Calculated properties

Calculations on NaMnVF$_{6}$ (No. 102) with PBE+U yield a heat of formation of -3.13 eV per atom.

With SCAN, we obtain for AuAlMo$_{2}$O$_{8}$ (No. 3) (remark: doubtful: it includes the strain energy of another functional's geometry) a heat of formation of -1.95 eV per atom.

With r2SCAN, we obtain for Co$_{2}$Cu (No. 140) (remark: doubtful: it includes the strain energy of another functional's geometry) a heat of formation of 0.40 eV per atom.

Calculations on Ga$_{5}$Sb$_{4}$As (No. 160) with PBEsol yield a heat of formation of -0.14 eV per atom.

Calculations on copper thiochromite (No. 12) with SevenNet-0 (machine-learned potential) (remark: not the ground state) yield a heat of formation of -0.55 eV per atom.

Calculations on CrVO4 (Cmmm) with PBE (remark: doubtful: it includes the strain energy of another functional's geometry) yield a heat of formation of -2.12 eV per atom.

With PBEsol, we obtain for PtPdGeSi (No. 31) (remark: doubtful: it includes the strain energy of another functional's geometry) a heat of formation of -0.58 eV per atom.

With PET-MAD-S 1.6 (machine-learned potential), we obtain for In$_{7}$CCl$_{12}$ (No. 148) a heat of formation of -0.88 eV per atom.

Calculations on GaB$_{3}$SbAs$_{3}$ (No. 46) (Cm order with 42% unlike pairs) with PBE+D3(BJ) (remark: doubtful: it includes the strain energy of another functional's geometry) yield a heat of formation of 0.23 eV per atom.

With PET-OMat-S (machine-learned potential), we obtain for InGa$_{2}$As$_{3}$ (No. 156) a heat of formation of -0.27 eV per atom.

With PBEsol, we obtain for Ga$_{5}$Al$_{2}$PAs$_{6}$ (No. 160) a heat of formation of -0.36 eV per atom.

Calculations on BaScSiH (P-6m2) with PET-OMat-S (machine-learned potential) yield a heat of formation of -0.44 eV per atom.

With SCAN, we obtain for Ti$_{4}$Si$_{3}$Ge (No. 10) (remark: doubtful: it includes the strain energy of another functional's geometry) a heat of formation of -0.53 eV per atom.

Calculations on Ca$_{10}$As$_{5}$ClBr$_{4}$ (No. 166) with PET-OMat-S (machine-learned potential) yield a heat of formation of -1.62 eV per atom.

When PdS2 (Pbca) is measured, the formation enthalpy is -19.4 kcal/mol, or -0.28 eV/atom (298 K). Calculations on PdS2 (Pbca) with PBE (remark: doubtful: it includes the strain energy of another functional's geometry) yield a heat of formation of -0.25 eV per atom.

Calculations on La$_{3}$AgSiS$_{7}$ (No. 173) with MACE-MPA-0 (machine-learned potential) yield a heat of formation of -1.62 eV per atom.

Calculations on Na$_{2}$NiO$_{2}$ (No. 71) with r2SCAN (remark: doubtful: it includes the strain energy of another functional's geometry) yield a heat of formation of -1.41 eV per atom.

Calculations on LaFeSe3 (Pm-3m) with LDA yield a heat of formation of -0.90 eV per atom.

With MACE-MPA-0 (machine-learned potential), we obtain for InAl$_{2}$GaS$_{6}$ (No. 146) a heat of formation of -0.73 eV per atom.

Calculations on a nanosheet of Bi$_{4}$S$_{3}$Se$_{3}$ with MACE-MPA-0 (machine-learned potential) yield a heat of formation of -0.34 eV per atom.

Calculations on WVC$_{2}$ (No. 25) with revTPSS (remark: doubtful: it includes the strain energy of another functional's geometry) yield a heat of formation of -0.20 eV per atom.

Calculations on Sr3Sb4 (Fdd2) with r2SCAN yield a heat of formation of -1.01 eV per atom.

With LDA, we obtain for In$_{2}$Ga$_{3}$Sb$_{3}$N$_{8}$ (No. 6) (remark: doubtful: it includes the strain energy of another functional's geometry) a heat of formation of -0.03 eV per atom.

Calculations on SiPSe$_{3}$ (No. 14) with PET-OMAD-S (machine-learned potential) yield a heat of formation of -0.03 eV per atom.

Calculations on Co3NiSi8 (Pmmm) with MACE-MPA-0 (machine-learned potential) yield a heat of formation of -0.47 eV per atom.

Calculations on Gd$_{3}$Rh$_{3}$Al$_{8}$ (No. 71) with PBE+U yield a heat of formation of -0.69 eV per atom.

Calculations on AuNaTe$_{4}$ (No. 13) with r2SCAN (remark: doubtful: it includes the strain energy of another functional's geometry) yield a heat of formation of -0.30 eV per atom.

Calculations on Sc$_{3}$In$_{2}$N$_{5}$ (No. 139) with PBE yield a heat of formation of -0.97 eV per atom.

With PBEsol, we obtain for PtAgCuAl (No. 47) a heat of formation of -0.37 eV per atom.

Calculations on Zr$_{5}$CuSn$_{3}$ (No. 193) with PBEsol yield a heat of formation of -0.62 eV per atom.

With PBEsol, we obtain for Pb2HgCl6 (I4/mmm) a heat of formation of -0.84 eV per atom.

Experiment gives Pd2In (Pnma) a formation enthalpy of -181.2 kJ/mol (powder, 320 K, liquid-tin solution calorimetry). With PBE, we obtain for Pd$_{2}$In (No. 194) a heat of formation of -0.46 eV per atom.